With HSE06 hybrid DFT, we obtain for BaNi(CO3)2 (space group R-3m) a computed band-gap energy of 4.89 eV.

Calculations on Pu2PdN2 (space group I4/mmm) with HSE06 hybrid DFT yield a computed band-gap energy of 0.00 eV.

Calculations on UEu2O5 (space group C2/c) with HSE06 hybrid DFT yield a computed band-gap energy of 0.17 eV.

Calculations on CuK5O2S (space group P4/mmm) with HSE06 hybrid DFT yield a computed band-gap energy of 2.75 eV.

Calculations on NpBa2S4 (space group Pbam) with HSE06 hybrid DFT yield a computed band-gap energy of 2.44 eV.

Calculations on NbPu3U2N6 (space group C2/m) with HSE06 hybrid DFT yield a computed band-gap energy of 0.00 eV.

With r2SCAN+rVV10, we obtain for PaAu2Cs2Te4 (space group C2/m) a computed band-gap energy of 0.76 eV.

Calculations on Sn2K2CsBr7 (space group Imm2) with HSE06 hybrid DFT yield a computed band-gap energy of 2.29 eV.

With HSE06 hybrid DFT, we obtain for MoCrTlF6 (space group C2/c) a computed band-gap energy of 3.81 eV.

Calculations on CuCs2BrCl3 (space group I4mm) with r2SCAN+rVV10 yield a computed band-gap energy of 0.00 eV.

With HSE06 hybrid DFT, we obtain for Cd2P2O7·2H2O (space group P-1) a computed band-gap energy of 5.29 eV.

With r2SCAN meta-GGA, we obtain for U4Ba3N9 (space group R-3m) a computed band-gap energy of 0.00 eV.

With r2SCAN meta-GGA, we obtain for SnCuAsS4 (space group Imma) a computed band-gap energy of 0.29 eV.

Calculations on CrNa2KBr6 (space group R3) with HSE06 hybrid DFT yield a computed band-gap energy of 3.29 eV.

With HSE06 hybrid DFT, we obtain for NaPmCr2O8 (space group I-4m2) (remark: 4f levels left out) a computed band-gap energy of 3.58 eV.

Calculations on Ga2Ba5Ge7 (space group C2/m) with HSE06 hybrid DFT yield a computed band-gap energy of 0.00 eV.

With HSE06 hybrid DFT, we obtain for CdIn2Cl2F2 (space group C2/m) a computed band-gap energy of 3.03 eV.

Calculations on Al2Mn2Ca4O11 (space group Fmmm) with HSE06 hybrid DFT yield a computed band-gap energy of 1.07 eV.

Calculations on Pt2ScSi2 (space group C2/m) with r2SCAN meta-GGA yield a computed band-gap energy of 0.00 eV.

With HSE06 hybrid DFT, we obtain for SnGaAu (space group P-1) a computed band-gap energy of 0.00 eV.

Calculations on CrBa2RbCl8 (space group P-1) with HSE06 hybrid DFT yield a computed band-gap energy of 3.46 eV.

With HSE06 hybrid DFT, we obtain for Hg2GeTe4 (space group I-4) a computed band-gap energy of 0.79 eV. Measurements on Hg2GeTe4 (I-4) find a band gap of 0.4 eV (polycrystal, Goldsmid-Sharp estimate from the measured Seebeck maximum).

Calculations on Ba2RhO4 (space group I41/acd) with HSE06 hybrid DFT yield a computed band-gap energy of 0.00 eV.

Calculations on Li2SbBS4 (space group Pmn21) with HSE06 hybrid DFT yield a computed band-gap energy of 1.78 eV.

With r2SCAN+rVV10, we obtain for PuRb2Br4Cl2 (space group C2/m) a computed band-gap energy of 1.12 eV.

Calculations on Sc4PdPt2Ag (space group R-3m) with r2SCAN meta-GGA yield a computed band-gap energy of 0.00 eV.

Calculations on Cr2TlTe4 (space group R-3m) with r2SCAN+rVV10 yield a computed band-gap energy of 0.00 eV.

Calculations on Ba2NiP2O8 (space group P21/c) with HSE06 hybrid DFT yield a computed band-gap energy of 5.60 eV.

Calculations on CaNb2Ru3 (space group P4/mmm) with r2SCAN meta-GGA yield a computed band-gap energy of 0.00 eV.

With HSE06 hybrid DFT, we obtain for PaOTeBr (space group R3m) a computed band-gap energy of 0.84 eV.

With r2SCAN+rVV10, we obtain for AuLaBaS3 (space group Cmcm) a computed band-gap energy of 2.04 eV.

With HSE06 hybrid DFT, we obtain for Sn2BiYO7 (space group Imma) a computed band-gap energy of 4.18 eV.